{"compound": "Ga2 Se1 Si1", "space_group": "I-42d", "method": "PET-OMAD-S+D3(BJ) (machine-learned potential)", "volume [Å3/atom]": 22.2}
{"compound": "Al1 Ba1 Si1 Zn2", "space_group": "Fmm2", "method": "r2SCAN+SOC", "volume [Å3/atom]": 21.4}
{"compound": "Ba1 Sn2 Te3", "space_group": "P-3m1", "method": "PET-OMat-S (machine-learned potential)", "volume [Å3/atom]": 36.8}
{"compound": "ZnGa2Te4", "space_group": "P-42m", "method": "r2SCAN", "volume [Å3/atom]": 30.6}
{"compound": "Cl4 Hg1 In2 Pb1", "space_group": "C2/m", "method": "HSE06", "volume [Å3/atom]": 32.3}
{"compound": "Sn6Se2Te3S", "space_group": "C2", "method": "PBEsol", "volume [Å3/atom]": 28.2}
{"compound": "ferroelectric LiNbO3", "method": "MS2", "volume [Å3/atom]": 10.5, "observed": "volume = 10.62 Å³/atom (diffraction)"}
{"compound": "Co2 Fe2 Ni1 Pt3", "space_group": "Fmmm", "method": "PET-OMat-S (machine-learned potential)", "volume [Å3/atom]": 13.1}
{"compound": "half-Heusler YbPtSb", "method": "PET-OMat-S (machine-learned potential)", "volume [Å3/atom]": 23.4}
{"compound": "B5N3P2", "space_group": "Cm", "method": "PET-OMAD-S (machine-learned potential)", "volume [Å3/atom]": 9.9}
{"compound": "Li3 Mg1 Sc8", "space_group": "Cm", "method": "PBEsol", "volume [Å3/atom]": 22.2}
{"compound": "Al4 Ni5 Si1", "space_group": "P4/mmm", "method": "PBEsol", "volume [Å3/atom]": 11.5}
{"compound": "Cs6 O1 Te2", "space_group": "P-3m1", "method": "SevenNet-l3i5 (machine-learned potential)", "volume [Å3/atom]": 43.8}
{"compound": "Pt1 Re1 Ti2", "space_group": "P4/mmm", "method": "MS-PBEl", "volume [Å3/atom]": 15.1}
{"compound": "Ge1 Ti1", "space_group": "P63/mmc", "method": "AM05", "volume [Å3/atom]": 17.4}
{"compound": "Ag1 In2 Sc1", "space_group": "Fm-3m", "method": "rSCAN", "volume [Å3/atom]": 21.2}
{"compound": "As1 In6 P5", "space_group": "P-4m2", "method": "SCAN+rVV10", "volume [Å3/atom]": 25.8}
{"compound": "Ge1 Nb1 Ni1", "space_group": "P63mc", "method": "r2SCAN", "volume [Å3/atom]": 14.5}
{"compound": "Na2 Rb1 Se4 Ta1", "space_group": "I-42m", "method": "r2SCAN+D3(BJ)", "volume [Å3/atom]": 30.8}
{"compound": "La2 Mn2 O3 S2", "space_group": "I4/mmm", "method": "HSE06", "remark": "not the ground state", "volume [Å3/atom]": 17.1}
{"compound": "Sn1 Zn1", "space_group": "C2/m", "method": "SevenNet-l3i5 (machine-learned potential)", "volume [Å3/atom]": 22.7}
{"compound": "As1 Ga4 P2 Sb1", "space_group": "P3m1", "system": "-1% uniaxial deformation along [1-100]", "method": "CAM-B3LYP", "volume [Å3/atom]": 22.8}
{"compound": "Mg2Zn3SSe4", "space_group": "R3m", "method": "PBEsol", "volume [Å3/atom]": 23.1}
{"compound": "Cd1 S1", "space_group": "P63mc", "system": "pressure: 6 GPa", "method": "r2SCAN", "volume [Å3/atom]": 23.4, "observed": "Cd1 S1 (F-43m) at ambient pressure: volume = 24.81 Å³/atom (diffraction)"}
{"compound": "In1 Sb1 Se1 Te2", "space_group": "C2/m", "system": "+1% uniaxial deformation along [010]", "method": "BEEF-vdW", "volume [Å3/atom]": 32.8}
{"compound": "Y2SiAlC", "space_group": "P4/mmm", "method": "r2SCAN", "volume [Å3/atom]": 18.9}
{"compound": "W2Ti2GeSi7", "space_group": "P4mm", "method": "r2SCAN", "volume [Å3/atom]": 13.9}
{"compound": "Be1 Cu2 S3 Se1 Sn1", "space_group": "P1", "method": "r2SCAN", "volume [Å3/atom]": 19.1}
{"compound": "Ba2 H2 Se1", "space_group": "P-3m1", "method": "mBEEF", "volume [Å3/atom]": 28.1}
{"compound": "In3Al2P3As2", "space_group": "R3m", "method": "PET-MAD-S 1.6 (machine-learned potential)", "volume [Å3/atom]": 24.6}
{"compound": "Ru1 Ta1 Ti2", "space_group": "P4/mmm", "method": "PBEsol", "volume [Å3/atom]": 15.5}
{"compound": "Pb5 S2 Sn1 Te4", "space_group": "Pm", "method": "r2SCAN", "volume [Å3/atom]": 32.1}